First-principles data

MoSnS4 [Cm] by HISS+SOC => calculated band gap E_g 0.00 eV
Ir3MoTi4 [P4/mmm] by BEEF-vdW => ΔE_f -0.70 eV atom⁻¹
Mg4BaGeSi2 [P4/mmm] by PBEsol => volume 22.5 Å^3/atom
YSeF [P4/nmm] by r2SCAN => volume 17.7 Å^3/atom; vs measured: YSeF (Pnma): volume 21.28 Å³/atom (diffraction)
zinc-blende AlSb, +1% (111) biaxial strain by PBEsol => E_strained − E_unstrained 1.979 meV/atom, average in-plane stress (tensile positive) 1.133 GPa
ordered Zr0.5Ti0.5N [Pmmn] by r2SCAN => bulk modulus 269 GPa
SnNbY [P4/nmm] by OFR2 => calculated band gap E_g 0.00 eV
SnCuScMg [F-43m], in the MgScPdSn lattice by HISS => calculated band gap E_g 0.00 eV
Al3GaZn2O8 [R-3m], +1.2% (0001) biaxial strain by r2SCAN => calculated smallest valence-to-conduction band gap at the same k-point 4.187 eV
Au4Ru2Sc3Zr3 [I4/mmm] by AM05 => ΔE_f -0.63 eV atom⁻¹
GaAlTe3 [Cc] by PET-MAD-S 1.6+D3(BJ) (machine-learned potential) => modulus of rigidity (Hill average) 19.39 GPa, Young's modulus E in the Hill approximation 47.44 GPa, ω_max(Γ) of the simulation cell 354.0 cm^-1, VRH Poisson's ratio 0.223, polycrystalline P-wave velocity 3.274 km/s, polycrystalline shear wave velocity 1.954 km/s
SnCdMgS3 [P3m1], in the MgPbSnS3 lattice by r2SCAN => average nearest-neighbor distance 2.770 Å, avg. NN distance at the Cd site (6 neighbors) 2.819 Å